MoWO6 (P4mm), (110)-plane biaxial strain: +2.4%
functional: HSE06@PBE
remark: doubtful: the cells may differ in a second way, such as a distortion that only some of them made, so their differences needn't come from the stated change
calculated smallest valence-to-conduction band gap at the same k-point: 1.410 eV

CsKO (F-43m), +1.6% biaxial strain in the (111) plane, other dimensions held
functional: PBE0
calculated smallest valence-to-conduction band gap at the same k-point: 4.504 eV

Al2Ge4O11 (P-1), +1% strain applied along the [010] axis
functional: LDA
calculated smallest valence-to-conduction band gap at the same k-point: 2.229 eV

delafossite CuScO2 (R-3m)
functional: GGA-PBE
calculated smallest valence-to-conduction band gap at the same k-point: 2.267 eV
measured: optical gap 3.88 eV (3-layer polytype, powder, UV-vis absorption spectra)

Ba3GeSe4 (Pm-3m), in the Ba3GeS4 lattice
functional: r²SCAN
calculated smallest valence-to-conduction band gap at the same k-point: 1.280 eV

SnSi3Ge4 (P-4m2)
functional: GFN1-xTB (tight binding)
calculated smallest valence-to-conduction band gap at the same k-point: 0.383 eV

WMo3S8 (Imm2), (010)-plane biaxial strain: -1%
functional: PBE+D3(BJ)
calculated smallest valence-to-conduction band gap at the same k-point: 1.433 eV

MgHf2O5 (Cmcm), +2.25% strain applied along the [001] axis
functional: HSE06@PBE
calculated smallest valence-to-conduction band gap at the same k-point: 6.562 eV